| Crystal | Space group | System | Theory | Result | measured |
|---|---|---|---|---|---|
| Y2SbO2 | I4/mmm, tetragonal | - | r2SCAN+rVV10 | density 5.68 g/cm³; energy above competing phases -28 meV/atom; cohesive energy 6.45 eV/atom; states at Fermi level 0.13 per eV per atom | - |
| NbCO4 | Cmm2, orthorhombic | - | PBE | energy of formation -2.01 eV per atom | - |
| Ge2(OH)Br | Cm, monoclinic | - | r2SCAN+rVV10 | mean electron mass 0.08 electron masses | - |
| Hf2TiGeO8 | I-4, tetragonal | - | HSE06 | computed band gap 5.00 eV | - |
| cubic double perovskite Ba2MgOsO6 | - | - | r2SCAN | least plasma energy over polarisations 1.60 eV; share of sunlight that a flat surface absorbs 79 %; transmittance of daylight through a film 200 nm thick 37 %; reflectance at 633 nm 18 %; plasmonic quality −ε1/ε2 at 633 nm 0.00; contrast of the reflectance between polarisations at 633 nm 0 points | - |
| TaH | P4/nmm | - | phonons alone in PBEsol, at 300 K | mean free path of electrons at 300 K 15.1 nm | - |
| LiAlO2 | I-42d | - | HSE06 | volume 10.1 Å³ per atom | LiAlO2 (P41212): volume = 10.52 Å³/atom (diffraction) |
| K2SiP2 | Ibam, orthorhombic | - | r2SCAN+rVV10 | energy of formation -0.61 eV per atom | - |
| NaMg4GaP4 | C2/m, monoclinic | gap: HSE06, wavelength: 589, thickness: 500 | r2SCAN | computed Kane energy of the transition across the least direct gap 0.30 eV | - |
| Zn2B2O5 | Cm, monoclinic | gap: HSE06, wavelength: 589, thickness: 500 | r2SCAN+rVV10 with independent particles and HSE06's gap, at 589 nm | refractive index at 589 nm, if that lies below the direct gap 1.69; birefringence at 589 nm, if that lies below the direct gap 0.081 | - |
| HgZn2S3 | Imm2, orthorhombic | - | HSE06 with spin-orbit coupling | computed band gap 2.06 eV | - |
| TlCu2Se2 | I4/mmm, tetragonal | - | PBEsol | product of λ and the phonons' mean square energy 52 meV²; logarithmic mean energy of the phonons that couple 9.3 meV | - |
| AgCuHgI2Br2 | C2, monoclinic | - | r2SCAN+rVV10 | density 6.00 g/cm³; energy above competing phases 30 meV/atom; cohesive energy 2.33 eV/atom | - |
| lucabindiite (KAs4O6Cl) | - | - | r2SCAN+rVV10 | density 3.76 g/cm³; energy above competing phases -12 meV/atom; cohesive energy 4.11 eV/atom | - |
| SrMgBiSb | P4/nmm, tetragonal | - | r2SCAN | energy of formation -0.82 eV per atom | - |
| Y3Os8B6 | Fmmm, orthorhombic | - | r2SCAN+rVV10 | share of sunlight that a flat surface absorbs 41 %; plasmonic quality −ε1/ε2 at 633 nm 0.28; reflectance at 633 nm 60 %; transmittance of daylight through a film 10 nm thick 29 %; contrast of the reflectance between polarisations at 633 nm 9 points; ratio of the second-greatest to the greatest of the three principal plasma energies 0.99 | - |
| Be2BrF3 | C2, monoclinic | - | HSE06 | computed band gap 7.07 eV | - |
| Cd3Sb2Se6 | I-43m, cubic | - | r2SCAN+rVV10 | volume 31.8 Å³ per atom | - |
| Th3PdBe2Al3 | P-62m, hexagonal | - | r2SCAN | computed band gap 0.00 eV | - |
| Na2BiCuBr6 | R3, rhombohedral | - | r2SCAN+rVV10, for one domain at 0 K | size of the longitudinal piezoelectric coefficient d along c 15.6 pC/N | - |
| Tl2SrF4 | P-3m1, trigonal | - | r2SCAN | density 6.50 g/cm³; energy above competing phases 25 meV/atom; cohesive energy 4.22 eV/atom | - |
| Hg2SO4 | Pmma | - | r2SCAN+D4 | volume 16.6 Å³ per atom | Hg2SO4 (P2/c): volume = 16.59 Å³/atom (295 K, diffraction) |
| Li2BaGeO4 | P3121, trigonal | - | DD-r2SCANH with spin-orbit coupling | excess of the least direct gap over the band gap by DD-r2SCANH 0.00 eV | - |
| Zr6PdPb2 | P-62m, hexagonal | - | PBEsol | volume 21.9 Å³ per atom | - |